hafnium selenite (C2/m, #12), orbitals: Hf O Se | r²SCAN+rVV10 | theoretical smallest direct bandgap minus fundamental bandgap of an isolated layer: 0.19 eV | isolated-layer ionization energy IE (work function if metallic): 6.67 eV | vacuum level difference across the freestanding monolayer: 0.00 eV | theoretical band gap shift of the free-standing single layer relative to the bulk: 0.44 eV | isolated-layer net areal moment density m/A: 0 μB per nm²
Mn2Hf2Ta3O13 (C2/m, #12) | PBE | cell volume per atom: 13.6 Å^3/atom
KTcO(AsO4) (C2/c, #15) | HSE06 | ΔHf: -1.55 eV atom⁻¹
RbPaSe3 (Pm-3m, #221) | r²SCAN+rVV10 | cell volume per atom: 32.8 Å^3/atom
strontium metavanadate (Cmce, #64) | r²SCAN+rVV10 | cell volume per atom: 15.6 Å^3/atom [experiment: SrV2O6 (Pnma): volume = 12.49 Å³/atom (diffraction)]
rubidium tribromide (P6222, #180) | r2SCAN | cell volume per atom: 38.8 Å^3/atom
Hf2(CN2)N2 (P21/c, #14), spin-paired calculation | r2SCAN | cell volume per atom: 11.7 Å^3/atom
BaSr2Mn3O9 (P4/mmm, #123) | r²SCAN+U | maximum on-site magnetic moment: 2.52 μ_B | net magnetization: 0.00 T | FM stabilisation energy against the most favourable competing order: -37.1 meV per magnetic atom